With r2SCAN, we obtain for the (20-21) surface of Sc2BiTe in P63/mmc a surface energy γ of 0.70 J m⁻². Calculations on Ge2Te in #194 with r2SCAN+rVV10 yield a ρ of 6.61 g/cm^3, a signed distance to the hull of all other phases (positive above) of 272 meV/atom, a cohesive energy of the solid of 3.32 eV per atom and an electronic density of states at the Fermi level N(E_F) of 0.43 per eV per atom. With r2SCAN, we obtain for GaZr2MoN5 in I-4m2 a ρ of 6.26 g/cm^3, a signed distance to the hull of all other phases (positive above) of 256 meV/atom, a cohesive energy of the solid of 5.84 eV per atom and an electronic density of states at the Fermi level N(E_F) of 0.22 per eV per atom. Calculations on AgZn2GaS4 (silver zinc gallium sulfide) in #31 with HSE06 yield a calculated smallest direct gap of 2.90 eV. With r2SCAN, we obtain for YMoAlC (yttrium molybdenum aluminum carbide) in #216 a ρ of 5.50 g/cm^3, a signed distance to the hull of all other phases (positive above) of 221 meV/atom, a cohesive energy of the solid of 5.49 eV per atom and an electronic density of states at the Fermi level N(E_F) of 0.72 per eV per atom. With HSE06, we obtain for CrWO4 (chromium tungsten oxide) in #12 a heat of formation of -2.19 eV per atom. Calculations on MnFe2Pt in P4/mmm with r2SCAN yield a ρ of 10.91 g/cm^3, a signed distance to the hull of all other phases (positive above) of 165 meV/atom, a cohesive energy of the solid of 4.77 eV per atom and an electronic density of states at the Fermi level N(E_F) of 0.59 per eV per atom. Calculations on Ti2WO7 (titanium tungsten oxide) in #4 with r2SCAN+rVV10 yield a ρ of 5.95 g/cm^3, a signed distance to the hull of all other phases (positive above) of 21 meV/atom and a cohesive energy of the solid of 6.76 eV per atom. Calculations on Sr2ZnI6 (strontium zinc iodide) in #12 with r2SCAN yield a mean atomic volume of 46.0 Å³/atom. Calculations on Ti3TaC4 (titanium tantalum carbide) in #123 with r2SCAN yield a magnetic moment per atom of 0.00 μB per atom. Calculations on Na12Co4O(CO3)8Cl3 in P-1 with r2SCAN+U yield a heat of formation of -1.76 eV per atom. With r2SCAN+rVV10, we obtain for GaSb3O6 in P63/mcm a magnetic moment per atom of 0.00 μB per atom. Calculations on Rb2CuS2 (rubidium copper sulfide) in #71 with r2SCAN+rVV10 yield a G-modulus of 15 GPa and an elastic modulus of 40 GPa. With r2SCAN, we obtain for Nb2V4InSn intermetallic in #38 a maximum local moment m_max of 1.82 μ_B, a magnetization of 0.00 T, an absolute spin polarisation at the Fermi level of 0.00 % and a FM stabilisation energy against the most favourable competing order of -148 meV per magnetic atom. With r2SCAN, we obtain for ZrCo3Rh4 intermetallic in #123 an incompressibility of 208 GPa. Calculations on Be2(BO3)(NO3) in Ama2 with r2SCAN+rVV10 yield a heat of formation of -1.97 eV per atom. Calculations on Ti4Mn4N (titanium manganese nitride) in #123 with r2SCAN (remark: the magnetic order is undecided) yield a maximum local moment m_max of 3.28 μ_B, a magnetization of 0.00 T and an absolute spin polarisation at the Fermi level of 0.00 %. Calculations on Ti3Mn3N in Fd-3m with PBEsol yield a ρ of 6.50 g/cm^3, a signed distance to the hull of all other phases (positive above) of 17 meV/atom and an electronic density of states at the Fermi level N(E_F) of 0.61 per eV per atom. With PBEsol, we obtain for the (10-11) facet of Sc2Co3Si (scandium cobalt silicide) in #194 (no spin) a surface energy γ of 2.28 J m⁻². With r2SCAN+DMFT at 600 K, we obtain for AlMo2B3O9 in #150 a relative DMFT spectral weight of the magnetic ions at the poorer gap edge (taken as 0 for no gap or a gap set by a wide band) of 82 %. Calculations on BiSc2O5 in Immm with r2SCAN+rVV10 (remark: the magnetic order is undecided) yield a magnetic moment per atom of 0.00 μB per atom. Calculations on FeCoGe2 (iron cobalt germanide) in #221 with r2SCAN yield a mean atomic volume of 12.2 Å³/atom. Calculations on CsLaFe12O20 (cesium lanthanum iron oxide) in #196 with r2SCAN+U yield a magnetic moment per atom of 0.00 μB per atom. With r2SCAN, we obtain for Fe3Ga intermetallic in #223 a mean atomic volume of 12.3 Å³/atom. Experiment gives Fe3Ga (Pm-3m) a volume of 12.67 Å³/atom (diffraction).